Calculated properties

When rhombohedral sodium niobium oxide (R3c, #161) is calculated with PBEsol (remark: doubtful), the nearest-neighbor distance averaged over all atoms is 1.983 Å and the minimum nearest-neighbour distance for Nb is 1.876 Å.
When In2TlScBr6 (Fm-3m) (at 8 GPa) is calculated with SevenNet-0 (machine-learned potential), the average volume per atom is 29.6 Å³/atom.
When In₈TeSSe₆ (Cm, #8) (+1.6% (100) biaxial strain) is calculated with r2SCAN+D3(BJ), the electron effective mass is 0.11 m_e.
We ran PBE on AlGa₃As₂Sb₂ (P1, #1) (P1 configuration, 42% heteroatomic pairs) and found that its mass density is 4.874 g/cc, its nearest-neighbor distance averaged over all atoms is 2.542 Å, its unit-cell edge length a is 7.317 Å, its b lattice parameter is 7.342 Å and its c is 8.471 Å.
We ran rSCAN on IrSi₂ (Fm-3m, #225) (under uniaxial strain of +2.4% in the [001] direction, other dimensions fixed) and found that its DOS near EF (about ±0.2 eV) is 0.336 states/eV per atom and its mean carrier speed at the Fermi energy is 8.280 10⁵ m/s.
When ordered Mg₀.₅Zn₀.₅Se (R3m, #160) (-0.75% (0001) biaxial strain) is calculated with LDA, the unit-cell edge length a is 4.011 Å, the c is 20.06 Å, the mass density is 4.415 g/cc, the nearest-neighbor distance averaged over all atoms is 2.442 Å, the shortest Mg–X distance (X in the first shell) is 2.499 Å and the longest Mg bond length in the first coordination shell is 2.552 Å.
We ran PBE on Fe (Fm-3m) (remark: doubtful) and found that its DOS near EF (about ±0.2 eV) is 1.736 states/eV per atom, its mean carrier speed at the Fermi energy is 3.556 10⁵ m/s, its G_VRH is 173.6 GPa, its E_VRH is 432.8 GPa, its elastic stiffness c11 is 426.7 GPa and its elastic stiffness c12 is 213.5 GPa. Experiment gives Fe (Im-3m) a shear modulus of 80 GPa (99.9+% purity) and a Young's modulus of 210 GPa (welded).
When zinc blende cadmium telluride (F-43m, #216) is calculated with PET-OMAD-S (machine-learned potential), the average volume per atom is 34.3 Å³/atom. In experiments on CdTe (F-43m), the volume is 34.01 Å³/atom (diffraction).
When CdTiO3 (Pnma) is calculated with PBEsol, the mass density is 6.344 g/cc, the nearest-neighbor distance averaged over all atoms is 2.020 Å, the unit-cell edge length a is 5.415 Å, the b lattice parameter is 7.614 Å, the c is 5.289 Å and the minimum nearest-neighbour distance for Cd is 2.235 Å. Experimentally, it has a density of 6.32 g/cm³ (perovskite) and a = 5.422, b = 7.62, c = 5.307 Å (295 K, neutron powder diffraction, on the paper's own axes).
We ran MACE-MPA-0 (machine-learned potential) on ordered Ta₀.₂₅Nb₀.₇₅S₂ (Cmmm, #65) and found that its heat of formation is -0.87 eV per atom.
When ZrSnO₄ (C2, #5) is calculated with r²SCAN, the electron effective mass is 0.75 m_e.
When NbTiN₂ (C2, #5) is calculated with PET-OMat-S (machine-learned potential), the lowest ω_opt(Γ) (< 0 if imaginary) is -135.7 cm-1.
We ran r²SCAN on In6SbAs2P3 (P31m) and found that its lowest ω_opt(Γ) (< 0 if imaginary) is 44.49 cm-1.
We ran PBE on TaNbVC₂ (R3m, #160) (+0.75% uniaxial deformation along [0001]) and found that its average volume per atom is 12.1 Å³/atom.
We ran SevenNet-l3i5+D3(BJ) (machine-learned potential) on InGa3Se4 (P3m1) (-0.5% biaxial strain in the (0001) plane) and found that its lowest ω_opt(Γ) (< 0 if imaginary) is 17.83 cm-1.
We ran r²SCAN on HgSnCO (R3m, #160) (under +1.8% shear between [1-100] and [0001]) (remark: without LO-TO splitting) and found that its highest-frequency Γ mode without LO–TO splitting is 602 cm-1.